Computed values

* InAlN2 (P3m1), +1.5% uniaxial strain along [0001]: rev-vdW-DF2 theoretical smallest direct gap 0.557 eV; vs lab value: Al0.5In0.5N (alloy, wurtzite, P63mc): optical gap = 2.56 eV (film, sputtered on sapphire, degenerate n-type 10^20-10^21 cm-3, Burstein-Moss shifted)
* ZrSe2I2 (No. 12), (001) in-plane biaxial strain of +2%: rVV10 energy relative to the unstrained cell 5.124 meV/atom, mean in-plane stress, positive in tension 1.214 GPa
* Al2In2SbAs3 (No. 115), uniaxial [001] strain of -1.5%: MACE-MPA-0 (machine-learned potential) volume 27.5 Å³/atom
* Bi2ScNaO6 (No. 146), (0001) in-plane biaxial strain of -1.5%: HSE06 theoretical smallest direct gap 1.913 eV
* Al2In3PAs4 (No. 160): r2SCAN lowest optical phonon at the zone centre (negative if imaginary) 36.06 cm⁻¹, mean lattice thermal conductivity at 300 K 20.75 W/(m K), lattice thermal conductivity across the c axis at 300 K 24.23 W/(m K), mean lattice thermal conductivity at 300 K with a single isotope of each element 20.78 W/(m K)
* TiPt2In (P4/mmm): SOGGA formation energy -0.68 eV/atom
* Li2ScGaTe4 (I-4): r2SCAN volume 32.1 Å³/atom
* MgCa3Te4 (No. 215): PET-OMat-S (machine-learned potential) formation energy -1.27 eV/atom
* Rb4HClBr2 (No. 10): CHGNet 0.3.0+D3(BJ) (machine-learned potential) volume 36.9 Å³/atom
* calcium silicofluoride (CaSiF6) (No. 225): vdW-DF-cx formation energy -3.48 eV/atom; vs lab value: CaSiF6 (tetragonal): formation enthalpy = -2824 kJ/mol (298.15 K)
* AgMgCl3 (No. 148), (0001) in-plane biaxial strain of +4.5%: HSE06+BSE binding energy of the lowest direct exciton 0.650 eV, energy of the lowest bright exciton 4.016 eV, refractive index at 589 nm with excitons 1.955
* Al2GaIn2P5 (No. 119), [110], [001] shear strain component = +0.75%: PBEsol energy relative to the unstrained cell 0.204 meV/atom, shear stress 0.392 GPa
* CdAg2GeSe4 (No. 121), with the lattice vectors of Ag2CdSnSe4: PBEsol theoretical band gap 0.00 eV
* niobium subcarbide (Nb2C) (No. 162), with the lattice vectors of W2C: r2SCAN theoretical band gap 0.00 eV; vs lab value: unstrained NbC0.5 (alloy, orthorhombic): band gap = 0 eV (a metal, no gap)
* Al2CuPt2 (No. 156), with the lattice vectors of Ni2CuAl2: PBEsol density of states within about 0.2 eV of the Fermi level 0.398 states/eV per atom, Drude plasma energy (mean over directions) 6.724 eV, Drude plasma energy (in the basal plane) 7.509 eV, Drude plasma energy (along c) 4.783 eV, resistivity times mean free path, ρλ (mean over directions) 9.060 10⁻¹⁶ Ω m², resistivity times mean free path, ρλ (in the basal plane) 7.544 10⁻¹⁶ Ω m²
* alpha′-FeCo, (110) in-plane biaxial strain of -2.4%: PBEsol lowest optical phonon at the zone centre (negative if imaginary) 249.4 cm⁻¹
* HfSc2N (No. 71), (001) in-plane biaxial strain of +2.4%: optB88-vdW density of states within about 0.2 eV of the Fermi level 0.878 states/eV per atom, mean Fermi velocity 2.566 10⁵ m/s
* Pb5SnC2 (No. 82): HSE12s density of states within about 0.4 eV of the Fermi level 0.204 states/eV per atom
* Ga2PN (No. 156): MS-PBEl density of states within about 0.2 eV of the Fermi level 0.068 states/eV per atom
* Ta3InB8 (No. 191): PBEsol density of states within about 0.4 eV of the Fermi level 0.247 states/eV per atom, shear modulus (Hill average) 112.9 GPa, Young's modulus (Hill average) 278.1 GPa, elastic constant C11 543.5 GPa, elastic constant C12 69.31 GPa, elastic constant C13 66.89 GPa
* LiPbSb (F-43m): vdW-DF3-opt2 volume 31.3 Å³/atom
* Pt8IrCo (No. 83): PBEsol net magnetic moment 0.37 μB/atom
* ZnAgPd2 (No. 225): HISS density of states within about 0.2 eV of the Fermi level 0.123 states/eV per atom
* Ga5InSe5S (No. 8): r2SCAN+D3(BJ) volume 24.8 Å³/atom
* RuBaN (No. 131): MACE-MPA-0 (machine-learned potential) volume 21.1 Å³/atom
* RhCr (No. 51): r2SCAN+rVV10 formation energy 0.06 eV/atom
* PtPdCd2Ca (No. 63): r2SCAN+rVV10 volume 21.1 Å³/atom
* AlGaZnS3O (No. 1): MS-PBEl hole mass (harmonic mean over directions) 1.191 m_e
* Y8Si5C (No. 82), (001) in-plane biaxial strain of +2.4%: PET-OMat-S (machine-learned potential) (remark: without LO-TO splitting) highest zone-center phonon frequency 338 cm-1
* NiAu2ScB (No. 123): HSE06 volume 15.1 Å³/atom
* C5P4 (No. 161), at p = 0.5 GPa: rVV10 (remark: without LO-TO splitting) highest zone-center phonon frequency 1494 cm-1
* cubic rhenium trioxide, uniaxial [111] strain of +1%: r2SCAN+D3(BJ)-ATM density of states within about 0.2 eV of the Fermi level 0.216 states/eV per atom, mean Fermi velocity 8.863 10⁵ m/s, Drude plasma energy (mean over directions) 5.856 eV, Drude plasma energy (in the basal plane) 5.829 eV, Drude plasma energy (along c) 5.910 eV, resistivity times mean free path, ρλ (mean over directions) 13.01 10⁻¹⁶ Ω m²; vs lab value: ReO3 (Pm-3m): plasma energy = 5.5 eV (by Drude analysis of optical data, on a bulk sample); unstrained ReO3 (Pm-3m): plasma energy = 5.5 eV